Calculated properties

DFT (PBEsol) gives MoW₂N₆ [C222, #21] (P = 1 GPa) a calculated smallest direct gap of 0.888 eV.
hybrid DFT (HSE06) gives ordered Cd₀.₂Mg₀.₈O [I4̄m2, #119] (+2.25% [001]/[100] shear strain) a calculated smallest direct gap of 3.341 eV.
HSEsol gives GeSi2 [Imma] (-2% biaxial strain in the (001) plane) a calculated smallest direct gap of 1.487 eV.
DFT (PBEsol) predicts that fluorite ThO₂ has a calculated smallest direct gap of 4.504 eV. In the lab, ThO2 (Fm-3m) shows a band gap of 5.4 eV (fluorite (cubic), single crystal, spectroscopic ellipsometry).
DFT (r2SCAN) gives RaMgAsH [P3m1, #156] a calculated smallest direct gap of 2.626 eV.
hybrid DFT (HSE06) predicts that ZnTiIrGa [F4̄3m, #216] (at the lattice parameters of MgTiIrGa) has a calculated smallest direct gap of 1.051 eV.
DFT (PBEsol) predicts that HfSiGe₂O₈ [Cmmm, #65] has a calculated smallest direct gap of 2.243 eV.
DFT (PBEsol) predicts that AlBN₂ [P4̄m2, #115] (P = 7.5 GPa) has a calculated smallest direct gap of 2.975 eV.
hybrid DFT (HSE06) gives Na₂CuTaS₄ [I4̄2m, #121] a calculated smallest direct gap of 2.794 eV.
HISS predicts that MgHg₃ZnTe₅ [R3m, #160] (P = 6 GPa) has a calculated smallest direct gap of 1.244 eV.
hybrid DFT (HSE06) predicts that SnSi7 [P-4m2] has a calculated smallest direct gap of 0.928 eV.
hybrid DFT (HSE06) gives Y₂AlInCl₈ [P1̄, #2] a calculated smallest direct gap of 3.329 eV.
r²SCAN+rVV10 gives Mg₂CdZnS₄ [Amm2, #38] a calculated smallest direct gap of 2.751 eV.
vdW-DF2 gives TiSn3SSe7 [P3m1] (remark: doubtful: the gap is so narrow that the bands may be crossed or inverted) a calculated smallest direct gap of 0.366 eV.
TPSSh gives zinc-blende SiGe [F-43m] (+1.2% biaxial strain in the (110) plane) a calculated smallest direct gap of 2.374 eV, an energy relative to the unstrained cell of -0.575 meV/atom and a mean in-plane stress, positive in tension of 2.349 GPa.
DFT (r2SCAN) gives hexagonal GaTe a calculated smallest direct gap of 1.178 eV. In the lab, GaTe (P63/mmc) shows a smallest direct gap of 1.45 eV (film, optical transmission).